Compound; Space group; Case; Functional; Remark; Result; measured
Mg2ZnN2; I4/mmm; -; DFT-PBE; doubtful: it includes the strain energy of another functional's geometry; ΔE_f -0.46 eV atom⁻¹; -
Mo2IrCo; P3m1; +1% biaxial strain in the (0001) plane; DFT (LDA); -; "DOS near E_F (about ±0.2 eV) 1.015 states/eV per atom; mean Fermi velocity ⟨v_F⟩ 3.370 10⁵ m/s; spin polarization ratio near the Fermi energy -18.40 %; largest local magnetic moment (spin contribution) 0.686 μB"; -
CdZnSe2; P3m1; -; PBE+D3(BJ); -; volume per atom 25.6 Å³ per atom; -
zinc-blende NbN; -; -; DFT-PBE; -; ΔE_f -0.95 eV atom⁻¹; NbN (phase not stated): formation enthalpy = -235.1 kJ/mol, or -1.218 eV/atom (298 K)
hexagonal AlInO3; P6_3/mmc; at 4.5 GPa; HSE06@PBE; -; calculated band-gap energy 4.17 eV; -
PdIn; Pm-3m; -; DFT-PBE; -; bulk modulus 115 GPa; -
tetragonal Pb2AlLiO6; P4/mmm; -; SevenNet-0 (machine-learned potential); -; ΔE_f -0.71 eV atom⁻¹; -
trigonal ordered WS0.5Se1.5; P3m1; -; PBE+D3(BJ); -; "mass density 9.197 g/cm³; avg. NN distance r_NN 2.493 Å; unit cell dimension a 3.245 Å; lattice constant c 12.61 Å; ⟨d_NN⟩ (W site, 6-fold coordination) 2.503 Å"; -
In2AuCl3; P-3m1; at 3 GPa; DFT-PBEsol; doubtful; "unit cell dimension a 4.177 Å; lattice constant c 9.657 Å"; -
VCoNiSi6; I4mm; -; MACE-MPA-0 (machine-learned potential); without LO-TO splitting; ω_max(Γ) 386 cm-1; -
monoclinic ordered Ca0.5Ba0.5Hf0.5Zr0.5O3; Pm; [100] axis strained by +3%, remaining dimensions unchanged; DFT (r2SCAN); -; m_e* 0.78 m0; -
cubic Cu3Si; Fm-3m; -; PET-OMat-S (machine-learned potential); -; volume per atom 12.0 Å³ per atom; -
wurtzite InN; P63mc; -; DFT-PBE; -; bulk modulus 121 GPa; bulk modulus = 125.5 GPa (powder, x-ray diffraction in a diamond-anvil cell)
ZrTiO4; Cm; +2% biaxial strain in the (001) plane; DFT-PBEsol; -; "maximum distance from O to its first-shell neighbors 2.451 Å; (001) out-of-plane strain -1.670 %"; -
trigonal InAgAsCl; P3m1; -1% isotropic strain within the (0001) plane; DFT-PBEsol; -; "energy difference ΔE with respect to the unstrained lattice 1.409 meV atom⁻¹; direction-averaged in-plane stress σ_ip (positive for tension) -0.834 GPa"; -
SnPbI4; -; nanosheet; DFT-PBE; -; ionisation energy 6.07 eV; -